DFT results

aluminium monotelluride (C2/m, No. 12) | DFT (r2SCAN) | r2SCAN-calculated gap in the absence of spin-orbit effects 1.82 eV
zirconium disulphide (P21/m, No. 11) | DFT (r2SCAN) | r2SCAN-calculated gap in the absence of spin-orbit effects 1.34 eV [lab value: ZrS2 (1T octahedral layered, P-3m1): band gap = 1.68 eV]
lutetium scandium oxide (Pnma, No. 62) | DFT (r2SCAN) | r2SCAN-calculated gap in the absence of spin-orbit effects 5.18 eV
Rb2KNaI4 (P2/m) | DFT (r2SCAN) | r2SCAN-calculated gap in the absence of spin-orbit effects 4.42 eV
Na3Pb2NbS6 (sodium lead niobium sulfide) (C2/m, No. 12) | DFT (r2SCAN) | r2SCAN-calculated gap in the absence of spin-orbit effects 0.79 eV
TlHF2 (I4/mcm, No. 140) | DFT (r2SCAN) | r2SCAN-calculated gap in the absence of spin-orbit effects 3.84 eV
BaIn2Sb4 (barium indium antimonide) (Pnma, No. 62) | DFT (r2SCAN) | r2SCAN-calculated gap in the absence of spin-orbit effects 0.41 eV [lab value: band gap = 0.1 eV (approximate)]
CsYSiO4 (P21/m, No. 11) | DFT (r2SCAN) | r2SCAN-calculated gap in the absence of spin-orbit effects 5.33 eV
RhTeCl (C2/m) | DFT (r2SCAN) | r2SCAN-calculated gap in the absence of spin-orbit effects 0.91 eV [lab value: band gap = 0.7 eV (295 K, transmission EELS excitation onset)]
bismuth tetratitanate (C2/c, No. 15) | DFT (r2SCAN) | r2SCAN-calculated gap in the absence of spin-orbit effects 2.56 eV [lab value: optical gap = 3.24 eV (monoclinic, powder, UV-Vis diffuse reflectance)]
Mg2Sn2As3P (C2, No. 5) | DFT (r2SCAN) | r2SCAN-calculated gap in the absence of spin-orbit effects 1.21 eV
KSrBP2O8 (Cc) | DFT (r2SCAN) | r2SCAN-calculated gap in the absence of spin-orbit effects 6.11 eV
Na4La3BiS8 (R-3m) | DFT (r2SCAN) | r2SCAN-calculated gap in the absence of spin-orbit effects 2.78 eV
K2Zn3Cl8 (potassium zinc chloride) (C2/m, No. 12) | DFT (r2SCAN) | r2SCAN-calculated gap in the absence of spin-orbit effects 4.86 eV
ZnHfN2 (zinc hafnium nitride) (I41/amd, No. 141) | DFT (r2SCAN) | r2SCAN-calculated gap in the absence of spin-orbit effects 1.47 eV
IrAsP (P21/c, No. 14) | DFT (r2SCAN) | r2SCAN-calculated gap in the absence of spin-orbit effects 0.41 eV
NaSc(SO4)2 (C2/m, No. 12) | DFT (r2SCAN) | r2SCAN-calculated gap in the absence of spin-orbit effects 4.69 eV
Rb3KTl2I6 (rubidium potassium thallium iodide) (C2/m, No. 12) | DFT (r2SCAN) | r2SCAN-calculated gap in the absence of spin-orbit effects 3.85 eV
BaS4O13 (C2/c) | DFT (r2SCAN) | r2SCAN-calculated gap in the absence of spin-orbit effects 5.73 eV
Hg2CdSeS2 (Cmc21) | DFT (r2SCAN) | r2SCAN-calculated gap in the absence of spin-orbit effects 0.29 eV
thenardite-type cadmium orthosilicate | DFT (r2SCAN) | r2SCAN-calculated gap in the absence of spin-orbit effects 2.18 eV
Rb2CdZn2S4 (rubidium cadmium zinc sulfide) (C2/m, No. 12) | DFT (r2SCAN) | r2SCAN-calculated gap in the absence of spin-orbit effects 2.55 eV
Bi2GaTaO7 (bismuth gallium tantalum oxide) (Imma, No. 74) | DFT (r2SCAN) | r2SCAN-calculated gap in the absence of spin-orbit effects 2.39 eV
C17H18N2O (P21, No. 4) | DFT (r2SCAN) | r2SCAN-calculated gap in the absence of spin-orbit effects 4.05 eV